Ce3Co11B4 (P6/mmm): calculated and measured properties

### Volume
| source | value | notes |
|---|---|---|
| r2SCAN meta-GGA | 11.92 Å³/atom | calculated |
| DFT (PBE) | 11.95 Å³/atom | calculated |
| expt. | 12.15 Å³/atom | diffraction |

### Net moment
| source | value | notes |
|---|---|---|
| DFT (PBE) | 0.232 μB/atom | calculated |
| r2SCAN meta-GGA | 0.405 μB/atom | calculated |
| expt. | 0.271 μB | saturation moment per atom, 20 K, neutron diffraction |